| crystal | space group | system | measured | theory | remark | result |
|---|---|---|---|---|---|---|
| sinoite (Si2N2O) | - | [100] axis strained by +2%, remaining dimensions unchanged | - | PBE | doubtful | energy relative to the unstrained cell 4.512 meV/atom |
| HfSn3S8 | R-3m, #166 | under uniaxial strain of -0.5% in the [1-100] direction | - | PBE | - | energy relative to the unstrained cell 0.140 meV/atom; uniaxial stress, positive in tension -0.310 GPa |
| TiCo2Be | Fm-3m, #225 | - | - | r2SCAN | doubtful | density of states within about 0.2 eV of the Fermi level 0.110 states/eV per atom |
| NaTlO | P63mc | +1% biaxial strain in the (0001) plane, other dimensions held | - | PBEsol | - | hole mass (harmonic mean over directions) 1.603 m_e; energy relative to the unstrained cell 0.849 meV/atom; mean in-plane stress, positive in tension 0.886 GPa |
| Ba2CaMoO6 | I4/m, #87 | - | - | LAK | - | computed band gap 2.75 eV |
| ScAl2N3 | P3m1 | - | - | PBEsol | - | density 3.333 g/cm³; mean distance to the nearest neighbour 1.925 Å; lattice constant a 3.193 Å; lattice constant c 7.953 Å; mean distance from the Sc site to its 4 nearest neighbours 2.047 Å |
| orthorhombic GeS | Pnma | +2% biaxial strain in the (100) plane | - | rev-vdW-DF2 | doubtful | mean electron effective mass 0.30 m_e |
| K2ReF4Cl2 | P4/mmm, #123 | - | - | LDA | - | spin polarisation near the Fermi level -10.74 %; largest spin moment on one atom 2.389 μB |
| Ga2AlSbAs2 | P3m1, #156 | - | - | LDA | - | elastic constant C44 34.27 GPa; Poisson's ratio (Hill average) 0.258; Vickers hardness (empirical estimate) 5.666 GPa; longitudinal speed of sound in a polycrystal 4.792 km/s; transverse speed of sound in a polycrystal 2.739 km/s; elastic Debye temperature 313.1 K |
| GaS | - | sheet | - | PBEsol | - | ionization energy 6.36 eV |
| Zr2InC MAX phase | P63/mmc | - | - | LDA | doubtful: it includes the strain energy of another functional's geometry | formation energy -0.78 eV/atom |
| 2H-CuAlO2 | - | - | a = 2.858, c = 11.293 Å (diffraction); CuAlO2 (delafossite, R-3m): density = 5.06 g/cm³ | LDA | - | density 5.290 g/cm³; mean distance to the nearest neighbour 1.847 Å; lattice constant a 2.819 Å; lattice constant c 11.18 Å; mean distance from the Al site to its 6 nearest neighbours 1.890 Å |
| rock salt VN | - | - | formation enthalpy = -218 kJ/mol (face centred cubic) | PET-OMat-S (machine-learned potential) | - | formation energy -1.04 eV/atom |
| YInN2 | R-3m, #166 | - | - | LDA | - | lowest optical phonon at the zone centre (negative if imaginary) 110.0 cm⁻¹ |
| rock salt AgCl | - | - | density = 5.6 g/cm³ (cerargyrite), a = 5.55 Å (298 K) | PBE | - | density 5.387 g/cm³; mean distance to the nearest neighbour 2.806 Å; lattice constant a 5.612 Å; mean distance from the Ag site to its 6 nearest neighbours 2.806 Å |
| Fe2Co2N | P4/mmm | at 2.5 GPa | - | optB88-vdW | - | density of states within about 0.2 eV of the Fermi level 0.994 states/eV per atom; spin polarisation near the Fermi level -27.88 %; largest spin moment on one atom 2.253 μB |
| BiScO3 | Pm-3m, #221 | - | - | PBEsol | - | formation energy -2.12 eV/atom |
| KLaZr2O6 | Pmma, #51 | - | - | PBE | - | formation energy -3.24 eV/atom |
| In2Ga3AlAs6 | P1 | - | - | r2SCAN | - | longest distance from Ga to its first shell of neighbours 2.482 Å |
| GeWO5 | I4mm, #107 | - | - | PET-OMat-S+D3(BJ) (machine-learned potential) | without LO-TO splitting | highest zone-center phonon frequency 1029 cm-1 |
| WMoN2 | Pmm2, #25 | under +4.5% shear between [001] and [100] | - | PBEsol | - | mean distance to the nearest neighbour 2.152 Å; shortest distance from W to its first shell of neighbours 2.143 Å; longest distance from W to its first shell of neighbours 2.199 Å |
| Ba2ZrSnO6 | Fm-3m | - | - | PBEsol | doubtful: two programs disagree under PBEsol | lowest optical phonon at the zone centre (negative if imaginary) 34.59 cm⁻¹ |
| Cs2GeI6 | Fm-3m, #225 | under uniaxial strain of -3.6% in the [110] direction | - | PBEsol | - | computed band gap 0.00 eV |
| In2GaAlO6 | Cm, #8 | - | - | MACE-MPA-0 (machine-learned potential) | - | lowest optical phonon at the zone centre (negative if imaginary) 71.52 cm⁻¹ |
| ZrNi6Si6 | P6/mmm, #191 | under uniaxial strain of +0.75% in the [0001] direction | - | LDA | - | density of states within about 0.4 eV of the Fermi level 0.575 states/eV per atom |
| Pt3Cu3Al2 | R-3m, #166 | - | - | PBEsol | - | volume 13.4 Å³/atom |
| NaCrO2 | C2/m, #12 | - | - | PBEsol | - | hole mass (harmonic mean over directions) 2.327 m_e; largest spin moment on one atom 2.309 μB |
| SiGe | Pmma, #51 | (010) in-plane biaxial strain of +2% | - | GFN1-xTB (tight binding) | - | energy relative to the unstrained cell 8.073 meV/atom; mean in-plane stress, positive in tension 2.757 GPa |
| PbGeCO | P3m1, #156 | - | - | PBE | - | mean Fermi velocity 2.953 10⁵ m/s |
| TiNb4C2N3 | R-3m, #166 | under 5 GPa pressure | - | PBE | doubtful | density of states within about 0.2 eV of the Fermi level 0.390 states/eV per atom |
| CdZn2S3 | P3m1, #156 | (0001) in-plane biaxial strain of -1.2% | - | PBE | - | lowest optical phonon at the zone centre (negative if imaginary) 45.75 cm⁻¹; mean electronic relative permittivity 6.090; long-wavelength refractive index (mean over directions) 2.468 |
| Al3AsSb2 | Imm2, #44 | (001) in-plane biaxial strain of +2.4% | - | LDA | - | energy relative to the unstrained cell 8.006 meV/atom; mean in-plane stress, positive in tension 1.992 GPa |